{"compound": "Al3Rh2Ti", "space_group": "P4/mmm", "method": "HSE06", "formation energy from the elements [eV/atom]": -1.04}
{"compound": "Cu3Au-type Ir3Nb", "system": "+3% uniaxial strain along [111]", "method": "HSE06", "atomic volume [Å³/atom]": 14.9, "measured": "unstrained Ir3Nb (Pm-3m): volume 14.72 Å³/atom (diffraction)"}
{"compound": "FeLaMnSi2", "space_group": "I-4m2", "method": "LAK", "magnetization M [μB/atom]": 1.28}
{"compound": "15R-ZnS", "space_group": "R3m", "method": "PBEsol", "remark": "doubtful: a label or description may not fit the structure that was computed", "orientation-averaged phonon thermal conductivity at 300 K [W/m·K]": 35.73, "phonon thermal conductivity κph in the plane normal to c at 300 K [W/m·K]": 36.32, "lattice thermal conductivity parallel to c (300 K) [W/m·K]": 34.56, "mean phonon thermal conductivity κph at 300 K, excluding phonon-isotope scattering [W/m·K]": 40.54, "measured": "ZnS (F-43m): thermal conductivity 27 W/(m K) (300 K); ZnS (phase not stated): thermal conductivity 27 W/(m K) (polycrystal, CVD, multispectral grade); ZnS (wurtzite, P63mc): thermal conductivity 27 W/(m K) (in the basal plane)"}
{"compound": "RhGaS", "space_group": "Pmn21", "system": "-1% uniaxial strain along [010]", "method": "rMS-RPBEl", "ΔE vs. the undeformed cell [meV/atom]": 1.147, "uniaxial stress (tension positive) [GPa]": -2.097}
{"compound": "MgSe2Sn", "space_group": "P63mc", "method": "HSE06", "theoretical VBM–CBM gap [eV]": 1.45}
{"compound": "RhScZn4", "space_group": "F-43m", "method": "RPA@r2SCAN", "formation energy from the elements [eV/atom]": -0.50}
{"compound": "CdGeN2", "space_group": "I-42d", "method": "r2SCAN-L", "atomic volume [Å³/atom]": 13.3}
{"compound": "zinc-blende BP", "system": "+1% uniaxial strain along [110]", "method": "HSE06", "theoretical minimum direct band gap [eV]": 4.248, "ΔE vs. the undeformed cell [meV/atom]": 1.406, "uniaxial stress (tension positive) [GPa]": 3.957, "measured": "BP (F-43m): smallest direct gap 4.25 eV (film, photo- and electroreflectance)"}
{"compound": "AsBaO3", "space_group": "R3m", "method": "r2SCAN", "atomic volume [Å³/atom]": 17.8}
{"compound": "Ag4CuIn", "space_group": "P3m1", "method": "PBEsol", "atomic volume [Å³/atom]": 16.8}
{"compound": "AgAuBa2Se2Te4Y2", "space_group": "Amm2", "method": "PET-OMAD-S (machine-learned potential)", "atomic volume [Å³/atom]": 28.9}
{"compound": "HgCdSe2", "space_group": "R3m", "method": "r2SCAN", "remark": "without LO-TO splitting", "highest phonon wavenumber at q = 0 (without LO–TO splitting) [cm^-1]": 186}
{"compound": "Nb2P4WZr", "space_group": "Pmm2", "method": "PBEsol", "room-temperature resistivity [uOhm cm]": 47.7}
{"compound": "HgPbSSe", "space_group": "P3m1", "method": "TM", "formation energy from the elements [eV/atom]": -0.32}
{"compound": "GaO4V", "space_group": "I-4", "system": "at 4 GPa", "method": "r2SCAN", "remark": "doubtful: it relaxed to a cell whose proportions differ from the given one's by over 8%", "atomic volume [Å³/atom]": 13.7}
{"compound": "Ba2GeS2Se2", "space_group": "P21/m", "method": "PBEsol", "mean electronic dielectric constant ε∞": 5.815, "polarization-averaged long-wavelength refractive index": 2.411}
{"compound": "AgCl6Fr2Mo", "space_group": "Fm-3m", "system": "on the lattice of Fr2MoAgBr6", "method": "optB88-vdW", "maximum site-projected spin moment [μ_B]": 2.550}
{"compound": "Bi2MgO6", "space_group": "P42/mnm", "system": "-1% biaxial strain in the (001) plane", "method": "PBEsol", "ΔE vs. the undeformed cell [meV/atom]": 1.661, "mean in-plane stress σ∥ (positive = tensile) [GPa]": -2.101}
{"compound": "BaO6SbV", "space_group": "P312", "method": "r2SCAN", "electron effective mass m* [mₑ]": 1.09}
{"compound": "CaGaRh2Si", "space_group": "I4mm", "method": "LAK", "electronic DOS in a window of about ±0.2 eV centered on the Fermi energy [states/eV per atom]": 0.399}
{"compound": "FeMoV2", "space_group": "Fm-3m", "method": "PBEsol", "compression modulus [GPa]": 249}
{"compound": "Cl3W", "space_group": "R-3c", "method": "r2SCAN", "remark": "doubtful: a missing or small moment may come from starting with too little spin, or none", "electronic DOS in a window of about ±0.2 eV centered on the Fermi energy [states/eV per atom]": 0.815}
{"compound": "Ag2Cu2MgSc", "space_group": "Imm2", "method": "PBEsol", "electronic DOS in a window of about ±0.4 eV centered on the Fermi energy [states/eV per atom]": 0.530, "VRH shear modulus G [GPa]": 45.41, "Young's modulus (Voigt–Reuss–Hill average) [GPa]": 119.0, "ω_max(Γ) of the simulation cell [cm^-1]": 287.4, "alloy formation enthalpy from the F-43m parent compounds MgScCu4 and MgScAg4 [meV/atom]": 31.01, "νH": 0.310}